First-principles data

Compound; Space group; Case; Method; Remark; Result; lab value
Ba3 Bi1 Na3 Sb2; P-62m, #189; pressure: 3 GPa; vdW-DF3-opt2; -; atomic volume 32.0 Å³ per atom; -
Zr2Pt2Se5Te3; P3m1; -2.4% biaxial strain in the (0001) plane; r2SCAN+D3(BJ); -; atomic volume 24.4 Å³ per atom; -
intermetallic Ti5Mo; P6/mmm, #191; -; MS0; -; formation energy from the elements 0.07 eV/atom; -
UNi2Si2 (uranium nickel silicide); P4/nmm, #129; -; HSE06; not the ground state; magnetic moment 0.44 μB per atom; -
Ba2NbSnO6 (barium niobium tin oxide); P4/mmm, #123; -; TPSS; doubtful: it includes the strain energy of another functional's geometry; formation energy from the elements -2.54 eV/atom; -
intermetallic BaZnInGa2; Imm2, #44; -; rMS-RPBEl; -; atomic volume 24.3 Å³ per atom; -
B20 cobalt monosilicide; -; uniaxial strain ∥ [111]: +2%; r²SCAN; -; "lattice parameter a 4.397 angstrom; mass per unit volume 6.801 g cm⁻³; mean nearest-neighbour (NN) spacing 2.297 angstrom; minimum first-shell coordination distance d_min of Si 2.289 angstrom; maximum distance from Si to its first-shell neighbors 2.760 angstrom; mean transverse strain ε_trans -0.526 %"; "unstrained CoSi (FeSi type (B20), P213): a = 4.44 Å; unstrained CoSi (P213): density 6.582 g/cm³ (X-ray)"
scheelite lutetium orthovanadate; -; uniaxial strain ∥ [100]: +0.8%; PBEsol; doubtful; hole effective mass (harmonic mean over directions) 1.980 m0; -
intermetallic MnNi5Zn6; Immm, #71; -; PBEsol; -; "polycrystalline P-wave velocity 5.288 km s⁻¹; polycrystalline shear wave velocity 2.683 km s⁻¹; Debye temperature (elastic) 393.9 K"; -
intermetallic Ta5WMn4; P4/mmm, #123; pressure: 12 GPa; HSE06; -; DOS near E_F (about ±0.2 eV) 0.352 states/eV per atom; -
B2 PdAl; Pm-3m; -; r²SCAN; -; "lattice parameter a 3.052 angstrom; mass per unit volume 7.795 g cm⁻³; mean nearest-neighbour (NN) spacing 2.643 angstrom; minimum first-shell coordination distance d_min of Al 2.643 angstrom; maximum distance from Al to its first-shell neighbors 2.643 angstrom"; a = 3.036 Å (CsCl type, high-temperature phase), density 7.812 g/cm³ (cubic, phase stable above 1128 K, X-ray)
anatase titanium dioxide; -; -; WC; -; atomic volume 11.4 Å³ per atom; volume 11.36 Å³/atom (diffraction)
Al3Te2Se2; C2/m; -; PBEsol; -; DOS near E_F (about ±0.2 eV) 0.218 states/eV per atom; -
intermetallic VCr4Mo2; R-3m, #166; -; SG4; -; DOS near E_F (about ±0.2 eV) 0.589 states/eV per atom; -
TaVO4; Pmc21; -; r2SCAN-L; -; atomic volume 12.2 Å³ per atom; -
HfTa2N (hafnium tantalum nitride); P4/nmm, #129; -; HSE06; -; bulk modulus B_0 229 GPa; -
As1 N1 O1; Cc, #9; at the lattice parameters of PNO; HSE06; -; "mean nearest-neighbour (NN) spacing 1.720 angstrom; ⟨d⟩ from the As site to its 4 NNs 1.729 angstrom"; -
Al3B2Sb5; I-4m2; -1.5% biaxial strain in the (001) plane; HSE06; -; "calculated E_g (direct) 0.783 eV; E_strain 4.105 meV per atom; direction-averaged in-plane stress σ_ip (positive for tension) -1.949 GPa"; -
InBSb2; R3m; -; PET-OMat-S (machine-learned potential); -; formation energy from the elements 0.42 eV/atom; -
As1 Ba1 Mn2 P1; I4mm, #107; -; TM; -; "DOS near E_F (about ±0.2 eV) 0.605 states/eV per atom; near-E_F spin polarization -19.42 %; maximum spin magnetic moment on a single atom 1.764 Bohr magnetons"; -
Hf2O3; C2/m; +1.5% uniaxial strain along [010], other dimensions held; HSE06; -; calculated energy gap 0.00 eV; -
zinc-blende manganese telluride; -; (111)-plane biaxial strain: -0.75%; HSE06; -; maximum spin magnetic moment on a single atom 4.522 Bohr magnetons; unstrained MnTe (NiAs type, P63/mmc): ordered moment 5 μB (for Mn)
F6 In1 Sb1; C2/m, #12; -; PBEsol; -; atomic volume 18.0 Å³ per atom; -
Ti2SnSe6 (titanium tin selenide); P-31m, #162; +2.4% shear deformation between [11-20] and [1-100]; rev-vdW-DF2; -; "DOS near E_F (about ±0.2 eV) 0.398 states/eV per atom; E_strain 1.010 meV per atom; τ_shear 0.600 GPa"; -